When hexagonal KBa₆Sc intermetallic (P6̄m2, hexagonal) is calculated with PBE, the density is 3.344 g/cm³, the mean distance to the nearest neighbour is 4.226 Å, the lattice constant a is 8.606 Å, the lattice constant c is 7.030 Å and the mean distance from the K site to its 12 nearest neighbours is 4.309 Å. When a sheet of GeSe (+4.8% uniaxial strain along a shortest lattice vector) is calculated with PBEsol, the transverse strain in the plane is -2.827 %. When stannite Cu₂CdSiTe₄ (I4̄2m, tetragonal) (at 2 GPa) is calculated with PBEsol, the change in volume is -3.192 %. We ran AM05 on tetragonal lanthanum chromium oxide La₂CrO₄ (I4/mmm, tetragonal) and found that its net moment is 0.3 μB per atom. When orthorhombic Ti₃GeO₈ (Cmmm, orthorhombic) (+1.2% biaxial strain in the (010) plane) is calculated with PBE, the hole mass (harmonic mean over directions) is 2.111 m_e, the energy relative to the unstrained cell is 5.013 meV/atom and the mean in-plane stress, positive in tension is 6.382 GPa. When tetragonal strontium zirconium ruthenium silicide SrZrRu₂Si₂ (P4mm, tetragonal) is calculated with MACE-MPA-0 (machine-learned potential), the elastic constant C44 is 36.12 GPa, the Poisson's ratio (Hill average) is 0.287, the longitudinal speed of sound in a polycrystal is 5.101 km/s, the transverse speed of sound in a polycrystal is 2.787 km/s and the elastic Debye temperature is 338.8 K. We ran RPBE on monoclinic gold sodium silver selenide Au₂Na₃Ag₃Se₄ (Cm, monoclinic) and found that its calculated band gap is 0.8 eV. When ZrTiSe4 (P21/m) is calculated with PBEsol, the volume is 21 Å³ per atom. When ZrTiSe4 (P2/m) is measured, the volume is 23.13 Å³/atom (diffraction).